Calculated properties

At the GGA-PBEsol level, Ga<sub>2</sub>PdPtTi<sub>2</sub> (space group P-6m2) (at 16 GPa) shows a unit-cell parameter a of 4.286 Å, a c-axis lattice parameter of 5.164 Å, a mass density of 10.85 g/cm3, a nearest-neighbor distance averaged over all atoms of 2.509 Å, a shortest Ti nearest-neighbour distance of 2.578 Å and a longest Ti–neighbour distance in the first coordination sphere of 2.792 Å. According to r²SCAN+D3(BJ), As4Te3 (space group R-3m) (at 1.5 GPa) has a unit-cell parameter a of 3.966 Å, a c-axis lattice parameter of 38.18 Å, a mass density of 6.539 g/cm3 and a nearest-neighbor distance averaged over all atoms of 2.761 Å. According to r²SCAN, ordered Ge<sub>0.25</sub>Si<sub>0.75</sub> (space group Cmcm) (-1.5% biaxial strain in the (001) plane) has a unit-cell parameter a of 7.649 Å, a lattice constant b of 10.80 Å, a c-axis lattice parameter of 3.914 Å, a mass density of 3.221 g/cm3, a nearest-neighbor distance averaged over all atoms of 2.338 Å and a shortest Si nearest-neighbour distance of 2.325 Å. According to r²SCAN, BaSrAl4 (space group F-43m) has a unit-cell parameter a of 8.390 Å, a mass density of 3.743 g/cm3 and a nearest-neighbor distance averaged over all atoms of 3.136 Å. At the r²SCAN level, FeNb<sub>5</sub> (space group P4/mmm) shows a unit-cell parameter a of 3.240 Å, a c-axis lattice parameter of 9.694 Å, a mass density of 8.493 g/cm3, a nearest-neighbor distance averaged over all atoms of 2.782 Å and a mean separation ⟨d⟩ between iron and its 8 closest neighbors of 2.735 Å. At the HSE level, AlSc<sub>2</sub>N<sub>3</sub> (space group I4/mmm) (+0.75% uniaxial strain along [001]) shows a unit-cell parameter a of 3.104 Å, a c-axis lattice parameter of 13.09 Å, a mass density of 4.184 g/cm3, a nearest-neighbor distance averaged over all atoms of 2.098 Å, a shortest Al nearest-neighbour distance of 2.079 Å and a longest Al–neighbour distance in the first coordination sphere of 2.195 Å. According to r²SCAN, Si<sub>7</sub>C (space group I-42m) has a unit-cell parameter a of 5.173 Å, a c-axis lattice parameter of 10.24 Å, a mass density of 2.527 g/cm3 and a nearest-neighbor distance averaged over all atoms of 2.096 Å. According to r²SCAN, cesium peroxide (CsO) (space group Cmce) (+1.5% uniaxial strain along [010]) has a unit-cell parameter a of 7.541 Å, a lattice constant b of 7.822 Å, a c-axis lattice parameter of 7.170 Å, a mass density of 4.677 g/cm3, a nearest-neighbor distance averaged over all atoms of 2.229 Å and a shortest O nearest-neighbour distance of 1.495 Å. As measured, unstrained CsO (Immm) has a density of 4.74 g/cm³ (powder, X-ray density). According to r²SCAN, CuPt-ordered Ga<sub>0.5</sub>Al<sub>0.5</sub>As (+1.5% biaxial strain in the (0001) plane) has a unit-cell parameter a of 4.072 Å, a c-axis lattice parameter of 19.51 Å, a mass density of 4.383 g/cm3, a nearest-neighbor distance averaged over all atoms of 2.460 Å, a shortest As nearest-neighbour distance of 2.459 Å and a longest As–neighbour distance in the first coordination sphere of 2.485 Å. According to r²SCAN, Sn2GeSi7 (space group Imm2) has a unit-cell parameter a of 4.006 Å, a lattice constant b of 4.014 Å, a c-axis lattice parameter of 28.59 Å, a mass density of 3.660 g/cm3 and a nearest-neighbor distance averaged over all atoms of 2.427 Å. According to HSE, Ag<sub>2</sub>Cs<sub>3</sub>I (space group P4/mmm) has a unit-cell parameter a of 4.601 Å, a c-axis lattice parameter of 13.85 Å, a mass density of 4.199 g/cm3 and a nearest-neighbor distance averaged over all atoms of 3.970 Å. According to r²SCAN, rhombohedral antimony (+0.5% biaxial strain in the (11-20) plane) has a unit-cell parameter a of 4.354 Å, a c-axis lattice parameter of 11.68 Å, a mass density of 6.353 g/cm3, a nearest-neighbor distance averaged over all atoms of 2.921 Å, a shortest Sb nearest-neighbour distance of 2.921 Å and a longest Sb–neighbour distance in the first coordination sphere of 2.928 Å. Experimentally, unstrained Sb (rhombohedral, R-3m) has a = 4.308, c = 11.274 Å (298 K). Experimentally, unstrained Sb (α, R-3m) has a density of 6684 kg/m³ (293 K). At the r²SCAN level, PdBa<sub>2</sub>Ge (space group R3m) shows a unit-cell parameter a of 4.533 Å, a c-axis lattice parameter of 26.80 Å, a mass density of 4.739 g/cm3 and a nearest-neighbor distance averaged over all atoms of 2.978 Å. At the r²SCAN level, CuPN2 (space group I-42d) shows a unit-cell parameter a of 4.460 Å, a c-axis lattice parameter of 7.671 Å, a mass density of 5.334 g/cm3, a nearest-neighbor distance averaged over all atoms of 1.757 Å, a shortest N nearest-neighbour distance of 1.643 Å and a longest N–neighbour distance in the first coordination sphere of 1.643 Å. Measurements on CuPN2 (I-42d) find a = 4.503, c = 7.616 Å (powder X-ray diffraction). At the r²SCAN level, AlB<sub>2</sub>N<sub>3</sub> (space group I-4m2) shows a unit-cell parameter a of 2.712 Å, a c-axis lattice parameter of 11.89 Å, a mass density of 3.440 g/cm3, a nearest-neighbor distance averaged over all atoms of 1.649 Å, a shortest N nearest-neighbour distance of 1.613 Å and a longest N–neighbour distance in the first coordination sphere of 1.620 Å. At the r²SCAN level, La<sub>6</sub>Sb<sub>3</sub>Se<sub>2</sub>S (space group C2/m) (-3% uniaxial strain along [010]) shows a unit-cell parameter a of 14.17 Å, a lattice constant b of 6.139 Å, a c-axis lattice parameter of 8.967 Å, a mass density of 6.229 g/cm3, a nearest-neighbor distance averaged over all atoms of 3.070 Å and a shortest La nearest-neighbour distance of 3.069 Å. At the r²SCAN level, ZrCa<sub>6</sub>Se<sub>8</sub> (space group Fm-3m) (at 2 GPa) shows a unit-cell parameter a of 11.62 Å, a mass density of 4.076 g/cm3, a nearest-neighbor distance averaged over all atoms of 2.821 Å, a shortest Zr nearest-neighbour distance of 2.725 Å, a longest Zr–neighbour distance in the first coordination sphere of 2.725 Å and a volume strain ε<sub>V</sub> of -3.925 %. At the r²SCAN level, WBa<sub>2</sub>O<sub>5</sub> (space group Pnma) (+3.6% uniaxial strain along [100]) shows a unit-cell parameter a of 7.689 Å, a lattice constant b of 5.721 Å, a c-axis lattice parameter of 11.38 Å, a mass density of 7.148 g/cm3, a nearest-neighbor distance averaged over all atoms of 2.095 Å and a shortest W nearest-neighbour distance of 1.829 Å. Experimentally, WBa2O5 (Pnma) has a = 7.383, b = 5.714, c = 11.47 Å (single crystal, single-crystal X-ray diffraction, on the paper's own axes). According to r²SCAN, CdZnSSe (space group Pmm2) (+2.4% biaxial strain in the (001) plane) has a unit-cell parameter a of 4.126 Å, a lattice constant b of 4.177 Å, a c-axis lattice parameter of 5.648 Å, a mass density of 4.928 g/cm3, a nearest-neighbor distance averaged over all atoms of 2.452 Å and a shortest Se nearest-neighbour distance of 2.474 Å. According to r²SCAN, RhTi<sub>2</sub> (space group I4/mmm) (-1.2% biaxial strain in the (001) plane) has a unit-cell parameter a of 3.013 Å, a c-axis lattice parameter of 9.926 Å, a mass density of 7.320 g/cm3, a nearest-neighbor distance averaged over all atoms of 2.666 Å, a shortest Rh nearest-neighbour distance of 2.666 Å and a longest Rh–neighbour distance in the first coordination sphere of 2.666 Å. Measurements on unstrained RhTi2 (MoSi2 type, I4/mmm) find a = 3.078, c = 9.882 Å. Measurements on unstrained RhTi2 (phase not stated) find a density of 6.76 g/cm³. At the r²SCAN level, VMoSi3Ge (space group Cm) (+1.5% biaxial strain in the (100) plane) shows a unit-cell parameter a of 8.470 Å, a lattice constant b of 3.248 Å, a c-axis lattice parameter of 6.487 Å, a mass density of 6.112 g/cm3, a nearest-neighbor distance averaged over all atoms of 2.580 Å and a shortest V nearest-neighbour distance of 2.594 Å. According to HSE, SnPb<sub>2</sub>MgSe<sub>4</sub> (space group C2/m) (at 2 GPa) has a unit-cell parameter a of 13.90 Å, a lattice constant b of 4.159 Å, a c-axis lattice parameter of 7.246 Å, a mass density of 7.036 g/cm3, a nearest-neighbor distance averaged over all atoms of 2.847 Å and a shortest Pb nearest-neighbour distance of 2.951 Å. At the r²SCAN level, VSe (space group P63/mmc) (-1.6% biaxial strain in the (0001) plane) (remark: not the ground state) shows a unit-cell parameter a of 3.728 Å, a c-axis lattice parameter of 6.278 Å, a mass density of 5.708 g/cm3, a nearest-neighbor distance averaged over all atoms of 2.664 Å, a shortest V nearest-neighbour distance of 2.664 Å and a longest V–neighbour distance in the first coordination sphere of 3.139 Å. Experiment gives unstrained VSe (NiAs type, P63/mmc) a = 3.59 Å. At the r²SCAN level, AuSiAs (space group R3m) (+1.5% uniaxial strain along [11-20]) shows a unit-cell parameter a of 3.654 Å, a c-axis lattice parameter of 17.65 Å, a mass density of 7.256 g/cm3, a nearest-neighbor distance averaged over all atoms of 2.333 Å, a shortest Au nearest-neighbour distance of 2.313 Å and a longest Au–neighbour distance in the first coordination sphere of 2.488 Å.